First-principles data

[HSEsol] NaBa15Sn8Te24 [P1]: calculated band gap E_g = 0.00 eV
[HSE06] bismuth diselenide [C2/m]: calculated band gap E_g = 1.27 eV
[HSE06] ZnIn₂SnO₆ [R3]: calculated band gap E_g = 3.04 eV
[GW (G₀W₀@r2SCAN)] divanadium pentoxide [C2/m]: calculated band gap E_g = 3.15 eV; vs measured: V2O5 (orthorhombic layered (Pmmn)): optical gap 2.24 eV (optical transmission)
[HSE06] PbBi₄Te₇ [P3̄m1]: calculated band gap E_g = 0.74 eV; vs measured: band gap 0.2 eV
[r2SCANh] CaAg8Cd3Zn12Ga8S32 [P1]: calculated band gap E_g = 2.73 eV
[DD-RSH-CAM with spin-orbit coupling] ZnSbO₃ [R3]: calculated band gap E_g = 2.92 eV
[HSE06] Tl₂Cu₂SnTe₄ [Fmm2]: calculated band gap E_g = 0.77 eV
[r2SCAN] Pd₄Au₃ [R3̄m]: calculated band gap E_g = 0.00 eV
[HSE06] CuInCr₄S₈ [F4̄3m]: calculated band gap E_g = 1.84 eV
[HSE06] LaGd₃Ta₁₂O₃₆ [Cm]: calculated band gap E_g = 4.84 eV
[HSE06] magnesium metaniobate [C2/m]: calculated band gap E_g = 5.49 eV; vs measured: MgNb2O6 (Pbcn): optical gap 4.2 eV (single crystal, 15 K, optical absorption edge)
[r2SCAN+rVV10] Cs₂Cu₂SnTe₄ [Ibam], spin-unpolarized: calculated band gap E_g = 0.61 eV
[HSE06] Cu₂ZnSiTeS₃ [P1]: calculated band gap E_g = 2.32 eV
[r2SCAN] DyEr3 [P63/mmc] (remark: 4f levels left out): calculated band gap E_g = 0.00 eV
[HSE06] molybdenum dioxydibromide [Cc]: calculated band gap E_g = 2.19 eV
[G0W0 with spin-orbit coupling] Sb₂Se₂S [Pnma]: calculated band gap E_g = 1.57 eV; vs measured: Sb2Se2S (alloy, Pnma): band gap 1.25 eV (nanostructure, optical absorption)
[DD-r2SCANH with spin-orbit coupling] BiAsS₃ [Pna2₁]: calculated band gap E_g = 1.58 eV
[G0W0 with spin-orbit coupling] AuGeAs [C2]: calculated band gap E_g = 0.49 eV
[r2SCAN] Sc₃VO₆ [R3̄]: calculated band gap E_g = 0.72 eV
[r2SCANh] Ag₂₄Sb₇AsS₃₂ [Cm]: calculated band gap E_g = 1.25 eV
[r2SCAN+rVV10] Al₅Sb₃Te₃ [Cm]: calculated band gap E_g = 0.90 eV
[HSE06] cadmium orthovanadate [Pmc2₁]: calculated band gap E_g = 4.28 eV
[HSE06] WSn [P213]: calculated band gap E_g = 0.00 eV
[an optimally tuned hybrid] MgTiN₂ [R3̄m]: calculated band gap E_g = 1.11 eV
[DD-r2SCANH with spin-orbit coupling] Be₁₅SnTe₈S₈ [C2]: calculated band gap E_g = 1.75 eV
[r2SCAN+U+rVV10] ZrMoO₄ [I4₁/amd]: calculated band gap E_g = 2.76 eV
[HSE06] Ba₂AgScO₄ [P4/mmm]: calculated band gap E_g = 3.17 eV
[HSE06] double perovskite LiLa₂SbO₆: calculated band gap E_g = 6.00 eV
[r2SCAN] Eu3Ag2 [P4/mbm]: calculated band gap E_g = 0.00 eV
[HSE06] spinel cadmium dichromium tetraoxide [Fd3̄m]: calculated band gap E_g = 4.06 eV
[r2SCANh] Sr₄ZrSn₅O₁₆ [Cm]: calculated band gap E_g = 3.60 eV